First-principles data

cubic lead zirconium oxide; PET-OMat-S (machine-learned potential); shear modulus (Hill average): 77.78 GPa; Young's modulus (Hill average): 199.9 GPa; elastic constant C11: 292.9 GPa; elastic constant C12: 86.41 GPa; elastic constant C44: 64.27 GPa [expt.: C11 = 212 GPa (cubic perovskite, single crystal, paraelectric phase, 151 K above Tc, slightly clamped, Brillouin light scattering), C44 = 62.6 GPa (cubic perovskite, single crystal, paraelectric phase, close to the antiferroelectric transition temperature, Brillouin light scattering)]
FePtNi (P3m1, No. 156), +3% biaxial strain in the (0001) plane; DFT-PBEsol; volume: 13.1 Å³ per atom
Pt3Cd3Sn2 (Pm, No. 6), +2% uniaxial strain along [001]; PET-OMAD-S (machine-learned potential); energy relative to the unstrained cell: 0.461 meV/atom; uniaxial stress, positive in tension: 0.380 GPa
InGaN2 (P3m1, No. 156); hybrid DFT (HSE06); calculated band gap: 1.44 eV [expt.: In0.5Ga0.5N (alloy, wurtzite, P63mc): band gap = 1.75 eV (film, 295 K, optical absorption)]